Computed values

Compound; Space group; System; Functional; Remark; Result; experiment
Ag2ClI; P3m1; uniaxial strain ε = +1% along [11-20]; PBEsol; -; mean transverse strain -0.435 %; -
Zr5C4O; R-3m; -; SevenNet-l3i5 (machine-learned potential); -; bulk modulus 216 GPa; -
CdSc2HfO6; P-6m2; -; PBEsol; -; density of states within about 0.2 eV of the Fermi level 0.106 states/eV per atom; -
LaSH; P-6m2; -; LDA; -; volume 17.3 Å³/atom; -
infinite-layer SrCuO2; P4/mmm; uniaxial strain ε = +1.5% along [001]; PBEsol+SOC; -; calculated band gap 0.00 eV; unstrained SrCuO2 (phase not stated): optical gap = 1.8 eV (charge-transfer gap)
LiCu2F6; P321; -; PBEsol; -; magnetic moment 0.11 μB/atom; -
KBrI6; R-3m; -; r2SCAN; -; calculated band gap 1.14 eV; -
CaFe4Sb12; Im-3; -; r2SCAN; doubtful: it includes the strain energy of another functional's geometry; formation energy -0.07 eV/atom; -
Rb2NaHoF6; I4/m; -; PBEsol; -; "lattice constant a 6.209 Å; lattice constant c 8.920 Å; density 4.567 g/cm³; mean distance to the nearest neighbour 2.320 Å"; -
Ti5Rh4Al; P4/mmm; -; PBEsol; -; "density of states within about 0.2 eV of the Fermi level 1.174 states/eV per atom; elastic constant C11 167.3 GPa; elastic constant C12 222.5 GPa; elastic constant C13 158.6 GPa; elastic constant C33 225.3 GPa; elastic constant C44 60.43 GPa"; -
TaRe2S2Se4; P3m1; -; SevenNet-l3i5 (machine-learned potential); doubtful: it includes the strain energy of another functional's geometry; formation energy -0.40 eV/atom; -
t-LaVO4; -; +1.5% (001) biaxial strain; HSE06; -; volume 15.5 Å³/atom; unstrained LaVO4 (P21/c): volume = 13.91 Å³/atom (diffraction)
Ba2Pt3AgSn4; P-4m2; -; r2SCAN; -; formation energy -0.76 eV/atom; -
Li2CN2; I4/mmm; -1% biaxial strain in the (001) plane; LDA; without LO-TO splitting; highest zone-center phonon 2104 cm-1; unstrained Li2CN2 (I4/mmm): highest zone-centre phonon = 2035 cm⁻¹ (powder, diffuse-reflectance FTIR)
Ti2Cu3; P4/nmm; +3.6% biaxial strain in the (001) plane; HSE06; -; calculated band gap 0.00 eV; -
SrCd5Bi4; P-3m1; uniaxial strain ε = +1% along [11-20]; vdW-DF; -; density of states within about 0.2 eV of the Fermi level 0.268 states/eV per atom; -
BaPd5; P6/mmm; constrained to the BaAu5 lattice; r2SCAN; -; "mean distance to the nearest neighbour 2.919 Å; mean distance from the Pd site to its first shell of neighbours 2.857 Å"; -
Y6Cu2ZnAg3; I4mm; -; HSE06; -; density of states within about 0.4 eV of the Fermi level 0.584 states/eV per atom; -
Pd3Co3Ni; I4mm; -; EAM (force field); -; "shear modulus (Hill average) 57.10 GPa; Young's modulus (Hill average) 154.7 GPa; Poisson's ratio (Hill average) 0.354; longitudinal speed of sound in a polycrystal 4.970 km/s; transverse speed of sound in a polycrystal 2.360 km/s; elastic Debye temperature 337.6 K"; -
CrRu6Sn; P4/mmm; -; LDA; -; density of states within about 0.2 eV of the Fermi level 1.285 states/eV per atom; -
Ta3VO8; I-42m; -; HSE06; doubtful; calculated band gap 0.36 eV; -
WNi2Si3; Pmc2_1; -1.5% (100) biaxial strain; SCAN+rVV10; -; density of states within about 0.4 eV of the Fermi level 0.211 states/eV per atom; -
KRbLiHgF6; I-4m2; -; r2SCAN; -; density of states within about 0.4 eV of the Fermi level 0.456 states/eV per atom; -
AgBC4N4; P-43m; uniaxial strain ε = -0.8% along [001]; LDA; -; electron effective mass 2.89 m_e; -
TiPt2SSe5; P3m1; -; HSE06+D3(BJ); doubtful: it includes the strain energy of another functional's geometry; formation energy -0.71 eV/atom; -
Ga2HfO5; Cmcm; -; r2SCAN; -; "onset of strong absorption (10 per μm) 5.348 eV; reflectance at 589 nm 10.55 %; refractive index at 589 nm 1.962; extinction coefficient at 589 nm 0.000; refractive index at 193 nm 2.574; extinction coefficient at 193 nm 0.662"; -
C18H10Se4; P-1; -; rVV10; -; bulk modulus 15 GPa; -
PdAuAl2; P-3m1; constrained to the PdAuIn2 lattice; PBEsol; -; "elastic constant C13 19.63 GPa; elastic constant C33 167.9 GPa; elastic constant C44 9.88 GPa; Poisson's ratio (Hill average) 0.322"; -
FeCo4Ni8; C2/m; at 8 GPa; PBEsol+DMFT; -; "largest lasting moment of a d shell in the paramagnet 2.069 μB; largest instantaneous moment of a d shell 2.487 μB"; -
Tl2MnSnTe4; I-42m; -1% biaxial strain in the (001) plane; r2SCAN; -; magnetic moment 0.00 μB/atom; -
Re3Si; Fm-3m; -; HSE06; -; volume 13.9 Å³/atom; -
TlGeS3; P-31m; -; rev-vdW-DF2; -; bulk modulus 30 GPa; -